DFT results

Task: estimate the DFT (r2SCAN) result for NbWGa [I4mm].
Answer: calculated density 11.77 g/cc, average nearest-neighbor distance 2.764 angstrom, a 3.373 angstrom, c 8.593 angstrom and average distance d_avg from W to the 10 nearest atoms 2.792 angstrom

Task: estimate the DFT (PBEsol) result for TaRuCoAl [F-43m].
Answer: average volume per atom 13.7 Å^3/atom

Task: estimate the PET-OMat-S (machine-learned potential) result for CuAl [Pm-3m].
Answer: heat of formation -0.16 eV per atom
In experiments on CuAl (C2/m), the formation enthalpy is -9.8 kcal/mol (298 K).

Q: What does hybrid DFT (HSE06) give for Ir2Rh4Al3Ga3 [Pmmm] (1 + 1 superlattice)?
A: The heat of formation is -1.06 eV per atom.

Q: What does DFT (PBEsol) give for CdNiSn2N4 [P222_1] (2 + 2 superlattice)?
A: The net magnetization is 0.24 μB/atom.

Q: What does OFR2 give for NaLaNiCuAs2 [P-6m2] (2 + 2 superlattice)?
A: The average volume per atom is 19.8 Å^3/atom.

Task: estimate the DFT (LDA) result for LaCePt8 [P4/mmm] (1 + 1 superlattice).
Answer: power reflection coefficient at 589 nm 59.07 %, imaginary part of the refractive index at 589 nm 3.747, refractive index at 193 nm 1.295 and imaginary part of the refractive index at 193 nm 1.952

Q: What does DFT (PBEsol) give for MgMnMo2O8 [P-1] (2 + 2 superlattice) (remark: not the ground state)?
A: The average volume per atom is 10.9 Å^3/atom.

Q: What does PET-OMat-S (machine-learned potential) give for Ti2GaZn3 [R-3m]?
A: The average volume per atom is 15.3 Å^3/atom.

Q: What does DFT (PBEsol) give for Mn3Fe3Co2 [Pmm2] (1 + 1 superlattice)?
A: The average distance d_avg from Fe to the 12 nearest atoms is 2.413 angstrom.

Task: estimate the PET-MAD-S 1.6 (machine-learned potential) result for W2BC2 [Imm2].
Answer: heat of formation 0.39 eV per atom

Task: estimate the SevenNet-l3i5 (machine-learned potential) result for NbNi3 [P6_3/mmc].
Answer: average volume per atom 12.4 Å^3/atom
In the lab, NbNi3 (Pmmn) shows a volume of 12.44 Å³/atom (diffraction).